First-principles data

Task: estimate the r2SCAN result for C14 ScFe2 (P63/mmc).
Answer: spin moment at the Fe site 2.48 μ_B

Q: What does rev-vdW-DF2 give for Fe4O5 (Cmcm)?
A: The spin moment at the Fe site is 3.43 μ_B and the spin moment at the O site is 0.20 μ_B.

Q: What does PBE+U give for FeLiO4P (No. 62)?
A: The spin moment at the Fe site is 3.43 μ_B.
Experimentally, it has an ordered moment of 3.93 μB (olivine, single crystal, for Fe, 10 K, single-crystal neutron diffraction).

Q: What does optB88-vdW give for FeBr2 (P-3m1)?
A: The spin moment at the Fe site is 3.46 μ_B.
As measured, it has an ordered moment of 3.9 μB (for Fe).

Q: What does LDA give for Fe2GaMn (No. 225)?
A: The spin moment at the Fe site is 0.00 μ_B and the spin moment at the Mn site is 2.07 μ_B.

Task: estimate the BLYP result for calcite-type CFeO3.
Answer: spin moment at the Fe site 3.35 μ_B
Experimentally, it has an ordered moment of 5 μB (calcite type, for Fe, neutron diffraction).

Task: estimate the PBE result for Y3Fe5O12 (Ia-3d).
Answer: spin moment at the Fe site 3.54 μ_B
In experiments on Y3Fe5O12 (Ia-3d), the ordered moment is 3.75 μB (garnet, for Fe, octahedral (a) site, polarized neutron diffraction).

Task: estimate the BEEF-vdW result for Fe2MnSi (No. 225).
Answer: spin moment at the Fe site 0.64 μ_B and spin moment at the Mn site 2.55 μ_B
Measurements on Fe2MnSi (Fm-3m) find an ordered moment of 2.3 μB (L2_1 full Heusler, for Mn, neutron diffraction).

Q: What does vdW-DF3-opt2 give for Fe2VSn (Fm-3m)?
A: The spin moment at the Fe site is 1.32 μ_B and the spin moment at the V site is 0.00 μ_B.

Q: What does PBE give for chalcopyrite AgFeSe2 (No. 122)?
A: The spin moment at the Fe site is 3.09 μ_B.

Task: estimate the rev-vdW-DF2 result for PbFeO(BO3) (Pnma).
Answer: spin moment at the Fe site 3.40 μ_B

Q: What does PBE+D3 give for D03 Fe3Si?
A: The spin moment at the Fe site is 2.48 μ_B.
Experimentally, it has an ordered moment of 2.23 μB (DO3, for Fe, D site, 8 nearest Fe neighbours, neutron diffraction).

Q: What does r2SCAN+D3 give for srebrodolskite (Ca2Fe2O5)?
A: The spin moment at the Fe site is 3.73 μ_B.
Measurements on it find an ordered moment of 4.5 μB (for Fe, 4.2 K).

Q: What does BLYP give for rhombohedral BiFeO3 (R3c)?
A: The spin moment at the Fe site is 3.47 μ_B.
Experiment gives it an ordered moment of 3.9 μB (for Fe, give or take 0.2, including the spin that spreads onto neighbouring oxygen, at 5 K, by inelastic neutron scattering, on a single crystal).

Q: What does PBE0 give for CsCl-type AlFe?
A: The spin moment at the Fe site is 2.81 μ_B.
In the lab, it shows an ordered moment of 0 μB (for Fe).

Task: estimate the LAK result for D03 AlFe3.
Answer: spin moment at the Fe site 2.96 μ_B
When it is measured, the ordered moment is 1.46 μB (D03, for Fe, Fe1 site).

Task: estimate the r2SCAN with its own U and V result for BFe2O12P3 (No. 176) (structure from r2SCAN with a Hubbard U correction).
Answer: spin moment at the Fe site 4.06 μ_B

Q: What does revPBE+D3 give for As2Fe2Sr (No. 139)?
A: The spin moment at the Fe site is 1.70 μ_B.
As measured, As2Fe2Sr (I4/mmm) has an ordered moment of 0.94 μB (for Fe).

Q: What does HSEsol give for D03 Fe3Ga?
A: The spin moment at the Fe site is 3.16 μ_B.
Experiment gives Fe3Ga (Fm-3m) an ordered moment of 1.5 μB (for Fe, 298 K, site A).

Task: estimate the rVV10 result for FePS3 (No. 12).
Answer: spin moment at the Fe site 3.24 μ_B
As measured, FePS3 (C2/m) has an ordered moment of 4.52 μB (monoclinic layered, single crystal, for Fe, 2 K, single-crystal neutron diffraction).

Task: estimate the revTPSS result for Fe3P (No. 82).
Answer: spin moment at the Fe site 2.22 μ_B
In experiments on Fe3P (I-4), the ordered moment is 2.12 μB (Fe3P type, for Fe, Fe(I) site, neutron diffraction).

Task: estimate the LAK result for theta-CFe3.
Answer: spin moment at the Fe site 2.79 μ_B

Q: What does vdW-DF-cx give for CuFeS2 (I-42d)?
A: The spin moment at the Fe site is 2.81 μ_B.
In experiments on it, the ordered moment is 3.23 μB (chalcopyrite, tetragonal, for Fe, 300 K, powder neutron diffraction).

Q: What does rVV10 give for FeKO2 (No. 61)?
A: The spin moment at the Fe site is 3.16 μ_B.
Experimentally, FeKO2 (Pbca) has an ordered moment of 3.91 μB (for Fe).

Q: What does PBE give for huntite-type B4Fe3GdO12?
A: The spin moment at the Fe site is 3.78 μ_B.

Task: estimate the RPBE result for pyrite FeS2 (No. 205).
Answer: spin moment at the Fe site 0.00 μ_B

Task: estimate the PBE0 result for orthorhombic FeNdO3 (remark: 4f moments left out).
Answer: spin moment at the Fe site 3.98 μ_B
In experiments on it, the ordered moment is 4.57 μB (orthorhombic perovskite, powder, for Fe, neutron diffraction).

Q: What does PBE+U give for Ba2BiFeS5 (Pnma)?
A: The spin moment at the Fe site is 3.51 μ_B.
When it is measured, the ordered moment is 3.78 μB (for Fe, at a low temperature, by neutron diffraction, on a powder).

Task: estimate the BLYP result for orthorhombic perovskite FeO3Sm (remark: 4f moments left out).
Answer: spin moment at the Fe site 3.55 μ_B
As measured, it has an ordered moment of 3.692 μB (single crystal, for Fe, single-crystal neutron diffraction at 300 K).

Q: What does PBE give for Fe3Y (No. 166)?
A: The spin moment at the Fe site is 2.23 μ_B.
Experimentally, Fe3Y (R-3m) has an ordered moment of 1.77 μB (polycrystal, for Fe, 2 K, mean over Fe sites).

Q: What does PBEsol give for L12 Fe3Pt?
A: The spin moment at the Fe site is 2.16 μ_B and the spin moment at the Pt site is 0.04 μ_B.
Measurements on it find an ordered moment of 2.7 μB (Cu3Au type, for Fe, 4.2 K, atomically ordered) and an ordered moment of 0.5 μB (Cu3Au type, for Pt, 4.2 K, atomically ordered).

Task: estimate the HSE06 result for CaFeSi2O6 (C2/c).
Answer: spin moment at the Fe site 3.49 μ_B